Calculated properties

| crystal | space group | case | method | remark | calculated minimum direct band gap [eV] | measured |
|---|---|---|---|---|---|---|
| ZrTi3O8 | P2/m, No. 10 | - | DFT-PBEsol | - | 2.006 | - |
| scandium tantalate | P-4m2, No. 115 | - | MS2 | - | 3.054 | - |
| Ag3Cu2Cl5 | C2/m, No. 12 | - | DFT-PBEsol | - | 0.671 | - |
| HfZrS4 | Pmmn | - | DFT-PBE | - | 0.825 | - |
| Ca2AsCl | P3m1, No. 156 | +3% biaxial strain in (0001), no Poisson relaxation | HSE06@PBE | - | 2.436 | - |
| Sr2Zr2O5Te | I422, No. 97 | at 2 GPa | r2SCANh | - | 2.527 | - |
| Rb2Cu2Ti2PN3 | Fmm2, No. 42 | - | SCAN | - | 1.092 | - |
| HfSiC2 | P3m1, No. 156 | - | HSE03 | - | 1.264 | - |
| ScGaAl2Se6 | R3 | - | hybrid DFT (HSE06) | - | 1.783 | - |
| Mg3CdSnSiO8 | R3m, No. 160 | - | r2SCAN+D3(BJ)-ATM | - | 2.656 | - |
| SnGeSi4N8 | Pm | +1.5% uniaxial strain along [001] | HSE06@PBE | - | 4.200 | - |
| zinc blende ZnS | - | - | mBJ | - | 3.795 | band gap 3.8 eV (cubic, single crystal) |
| Y2InN3 | P-3m1, No. 164 | at 5 GPa | DFT (r2SCAN) | - | 2.339 | - |
| AuSbSSe | R3m | at 2 GPa | DFT-PBEsol | doubtful | 1.417 | - |
| PbCdSe2 | R-3m, No. 166 | +3% (0001) biaxial strain | DFT (r2SCAN) | - | 0.805 | - |
| HfSn3O8 | P-42m, No. 111 | at 6 GPa | GW (G0W0 from PBE) | - | 3.239 | - |
| LaNbO4 | P-4m2 | - | HSEsol | - | 3.252 | LaNbO4 (monoclinic fergusonite, C2/c): band gap 4.35 eV (powder, UV-vis diffuse reflectance) |
| Zn4SSe3 | P3m1, No. 156 | - | AM05 | - | 1.518 | - |
| BST50 | P4/mmm, No. 123 | under uniaxial strain of +1.5% in the [001] direction | PBE0 | - | 4.067 | BaSrTi2O6 (alloy, Pm-3m): smallest direct gap 3.96 eV (film, optical transmittance) |
| moganite (silica) | - | - | DFT (LDA) | - | 5.909 | SiO2 (P42/mnm): optical gap 8.75 eV (single crystal, 290 K, optical absorption threshold) |
| Ga3Al4P7 | R3m, No. 160 | R3m ordered phase, 14% dissimilar pairs | DFT (LDA) | - | 1.710 | - |
| Ga2AlP3 | I-4m2, No. 119 | +1.5% (001) biaxial strain | HSE06@PBE | - | 2.259 | - |
| TiSiC2 | R3m, No. 160 | under uniaxial strain of +1.6% in the [11-20] direction | HSE06+D3(BJ) | - | 2.238 | - |
| GaBN2 | P-62m, No. 189 | at 0.5 GPa | vdW-DF | - | 2.331 | - |
| Rb4PtPdC4 | P-3m1, No. 164 | - | r2SCAN+rVV10 | - | 1.407 | - |
| Cu4AlGa3O8 | P-3m1, No. 164 | +2.4% (0001) biaxial strain | PBE+D3(BJ) | - | 1.498 | - |
| normal spinel magnesium gallate | - | at 10 GPa | DFT-PBE | - | 3.819 | - |
| Cs2SnI6 | Fm-3m | - | rSCAN | - | 0.418 | - |
| B1 magnesium oxide | - | under uniaxial strain of -0.8% in the [111] direction | PBE0@PBE | - | 7.592 | unstrained MgO (rock salt, Fm-3m): band gap 7.7 eV |
| Ge2HfTiO6 | I4mm, No. 107 | at 6 GPa | DFT (r2SCAN) | - | 2.714 | - |
| In3GaP4 | R3m, No. 160 | - | r2SCAN+D4 | - | 0.895 | In0.75Ga0.25P (P63mc): band gap 1.6 eV (nanostructure, 10 K, photoluminescence assigned to band-to-band emission) |
| Mg4S3Te | P3m1, No. 156 | - | PBEsol+D3 | - | 1.409 | - |